Calculated properties

Q: What does B3PW91 give for 2H-tungsten diselenide (P6₃/mmc) (strained +3% in shear between [11̄00] and [0001])?
A: The calculated band gap is 1.79 eV.
As measured, unstrained WSe2 (layer-type, P63/mmc) has a band gap of 1.2 eV.

Task: estimate the HSE06 result for V₂Te₃ (R3̄) ((0001) plane strained biaxially by +2%).
Answer: calculated band gap 0.00 eV

Q: What does HSE06@PBE give for Ga₂AlAs₃ (Imm2)?
A: The calculated band gap is 1.37 eV.

Q: What does HSE06@PBE give for Na3SbO3 (I-43m)?
A: The calculated band gap is 4.08 eV.

Q: What does PW91 give for copper(II) selenide (Fm3̄m)?
A: The calculated band gap is 0.00 eV.

Q: What does HSE06@PBE give for Cs2TaNbO6 (Fm-3m) (at 2.5 GPa)?
A: The calculated band gap is 3.27 eV.

Task: estimate the HSE06@PBE result for gallium phosphate (I4̄) (under uniaxial strain of +3.6% in the [110] direction, other dimensions fixed).
Answer: calculated band gap 6.74 eV
In the lab, unstrained GaPO4 (P3121) shows a band gap of 7.1 eV.

Q: What does LAK give for ZrWO₅ (I4mm)?
A: The calculated band gap is 1.90 eV.